First-principles data

Task: estimate the r2SCAN result for WCrB2 (Amm2).
Answer: volume 10 Å³ per atom

Task: estimate the r2SCAN result for Ta5Ga3 (I4/mcm, no. 140).
Answer: volume 17 Å³ per atom

Q: What does r2SCAN give for DyTh3Pd12 (P4/mmm, no. 123)?
A: The volume is 18 Å³ per atom.

Q: What does HSE06+D3 give for trifluoroiodomethane (Cmce, no. 64)?
A: The volume is 21 Å³ per atom.

Task: estimate the r2SCAN result for Ni3(BO3)2 (Pnnm).
Answer: volume 9 Å³ per atom
Measurements on it find a volume of 9.07 Å³/atom (diffraction).

Q: What does r²SCAN+rVV10 give for thulium(III) sulfide (Pnma, no. 62)?
A: The volume is 20 Å³ per atom.
In experiments on Tm2S3 (R-3c), the volume is 24.11 Å³/atom (diffraction).

Q: What does r2SCAN give for ZrNbTe4 (C2/m)?
A: The volume is 30 Å³ per atom.

Task: estimate the r2SCAN result for CuZn2AlTe4 (I-42m, no. 121).
Answer: volume 28 Å³ per atom

Task: estimate the r2SCAN result for Cu5Ag (P4/mmm, no. 123).
Answer: volume 12 Å³ per atom

Q: What does r²SCAN+rVV10 give for CuBe2GaTe4 (I-42m)?
A: The volume is 25 Å³ per atom.

Task: estimate the r2SCAN result for Rb3MnO3 (P21/c).
Answer: volume 20 Å³ per atom

Q: What does HSE06 give for KTaB2O6 (Pmn21)?
A: The volume is 14 Å³ per atom.

Task: estimate the r²SCAN+rVV10 result for Ca4InO5 (I4/m).
Answer: volume 14 Å³ per atom

Task: estimate the r²SCAN+U result for La2NiTiO6 (P2_1/m, no. 11).
Answer: volume 12 Å³ per atom

Q: What does r2SCAN give for Ca3ErPd4 (P4/mmm)?
A: The volume is 21 Å³ per atom.

Q: What does r2SCAN give for Ca3MgTe4 (Cmmm)?
A: The volume is 31 Å³ per atom.